antifluorite lithium oxide by PET-OMat, Reuss's bound at 300 K, on a structure that the potential relaxed and DFT didn't → compression modulus 77 GPa; vs observed: bulk modulus = 90 GPa (anti-fluorite)
rhombohedral bismuth telluride (R-3m, rhombohedral), using the r2SCAN-rVV10 relaxed structure by r²SCAN+rVV10 with independent particles and HSE06's gap → optical permittivity ε_opt 24.7; vs observed: electronic permittivity = 85 (single crystal, in the basal plane, infrared optics)
tetragonal pentamolybdenum trisilicide (I4/mcm, tetragonal) by DFT (PBE) → mean atomic volume 14 A^3/atom; vs observed: volume = 14.17 Å³/atom (diffraction)
TiBr2 (titanium dibromide) (P-3m1, trigonal) by DFT (r2SCAN) → mean atomic volume 28 A^3/atom
α-arsenic telluride by DFT (LDA) → shear modulus (isotropic average) 26.2 GPa, E_iso 63.7 GPa, isotropic Poisson ratio ν 0.217, elastic stiffness c11 61.3 GPa, elastic stiffness c12 12.4 GPa, elastic stiffness c13 15.1 GPa
zinc-blende BeSe (F-43m) by DFT (r2SCAN) → lattice parameter a 5.167 Å; vs observed: a = 5.139 Å (sphalerite, 298 K)
Re2C (P63/mmc, hexagonal) by BEEF-vdW → mean atomic volume 12 A^3/atom
C15 HfZn2 by hybrid DFT (HSE06) → E_f -0.2 eV per atom